Calculated properties

berndtite (SnS2) in P-3m1, +3.6% shear strain between [1-100] and [0001] by GW (G0W0 from PBE) => calculated band-gap energy 1.9 eV [observed: unstrained SnS2 (CdI2 type, P-3m1): band gap 2.22 eV (single crystal, 300 K, indirect, allowed transitions, optical absorption)]
AuCu3-type YIn3 in Pm-3m by LDA => compression modulus 69 GPa
wurtzite AlAs in P63mc by PW91 => polycrystalline shear modulus in the Voigt-Reuss-Hill approximation 39.04 GPa, Young's modulus (Voigt–Reuss–Hill average) 98.22 GPa, c11 125.1 GPa, c12 45.17 GPa, c13 31.41 GPa [observed: AlAs (F-43m): shear modulus 42.4 GPa, Young's modulus 116 GPa]
Sc3In2AlN6 in P3m1, +1.5% biaxial strain in the (0001) plane by PBEsol => unit-cell parameter a 3.211 Å, c-axis length 15.37 Å, ρ 5.757 g/cc, average nearest-neighbour interatomic distance 2.235 Å, d_min(N–first shell) 2.146 Å, longest N bond length in the first coordination shell 2.336 Å
beta-MnB, at 3 GPa by PBEsol => unit-cell parameter a 5.343 Å, unit-cell parameter b 2.953 Å, c-axis length 4.059 Å, ρ 6.819 g/cc, average nearest-neighbour interatomic distance 1.963 Å, d_min(B–first shell) 1.794 Å [observed: MnB (Pnma): a = 5.58, b = 2.98, c = 4.15 Å (room-temperature XRD, on the paper's own axes); MnB (Pnma) at ambient pressure: density 6.2 g/cm³ (288 K)]
Ga3AlAsP2Sb in Amm2 by HSE06@PBE => calculated band-gap energy 1.1 eV
CaIn2Se4 in I-42m by PBE+D3(BJ) => electron band mass 0.18 m0
AgCu2Sn in P3m1 by PW91 => density of electronic states g(E) within roughly 0.4 eV on either side of the Fermi level 0.250 states/eV per atom
Ce2ZrO6 in P-3m1 by PBEsol => calculated band-gap energy 1.9 eV
Sc5Al2N7 in R-3m, +0.5% biaxial strain in the (0001) plane by PBE => ε_zz (z normal to the (0001) plane) -0.184 %
SbInS2Te in Imm2 by PBE => mean atomic volume 34 Å³ per atom
Cs2NaYCl6 in Fm-3m, on the lattice of Cs2NaLaCl6 by PBEsol => compression modulus 13 GPa
gamma-Ca2SiO4 in Pnma, -3% biaxial strain in the (001) plane by HSE06@PBE => calculated minimum direct band gap 6.239 eV
ordered Si0.5Ge0.5 in P63/mmc by PBEsol => formation enthalpy 0.3 eV atom⁻¹
BePTe3, isolated sheet by PBE => ionisation energy 4.8 eV
Rb4NiO3 in P-1 by PBE+U => net magnetic moment μ 0.2 Bohr magnetons per atom
ordered Cd0.25Mg0.75O, isolated sheet by PBEsol (remark: doubtful) => EA 3.1 eV
Ba3TaTi2O9 in P4/mmm, +2.25% shear strain between [100] and [001] by r2SCAN => E_strain 2.337 meV per atom, σ_shear 2.530 GPa
B1 InN by GFN1-xTB (tight binding) (remark: without LO-TO splitting) => highest Γ-point phonon frequency 256 1/cm [observed: InN (F-43m): highest zone-centre phonon 457 cm⁻¹ (film, Raman scattering)]
AlSb in P4/mmm by PBE (remark: doubtful) => density of electronic states g(E) within roughly 0.2 eV on either side of the Fermi level 0.453 states/eV per atom
TiPt4Al in F-43m by r²SCAN+rVV10 (remark: doubtful: it includes the strain energy of another functional's geometry) => formation enthalpy -0.4 eV atom⁻¹
NbSiGeC in R3m by WC => N(E_F) 0.586 states/eV per atom, average Fermi velocity 4.645 10⁵ m/s
ordered Ga0.5Al0.5P in R3m, at 6 GPa by PBEsol+SOC (remark: doubtful: the k-points may have missed a band edge, or a crossing of bands) => electron band mass 0.35 m0
MgSiAs2 in R-3m by PBE => softest optical mode frequency at q = 0 (negative if unstable) 120.5 1/cm